Simulation summary

Compound  Symmetry  Case  lab value  Theory  Result
TaAl2  Cmmm  -  -  PBEsol  bulk modulus 145 GPa
LaAgHf2O6  P4/mmm  at 8 GPa  -  HSE06@PBE  calculated smallest direct gap 3.217 eV
In3As2Sb  P1  (010) biaxial strain, ε = +0.75%  -  r2SCAN  unit cell dimension a 4.405 Å; b lattice parameter 7.730 Å; lattice parameter c 11.79 Å; volumetric mass density 5.502 g cm⁻³; nearest-neighbor distance averaged over all atoms 2.687 Å; shortest In–X distance (X in the first shell) 2.650 Å
tantalum nitride  P6_3/mmc  -  a = 3.048, c = 4.918 Å (diffraction); TaN (ε, hexagonal B35): density = 14.3 g/cm³  PBE  volumetric mass density 14.86 g cm⁻³; nearest-neighbor distance averaged over all atoms 2.241 Å; unit cell dimension a 2.917 Å; lattice parameter c 5.913 Å; ⟨dNN⟩ (Ta site, 6-fold coordination) 2.241 Å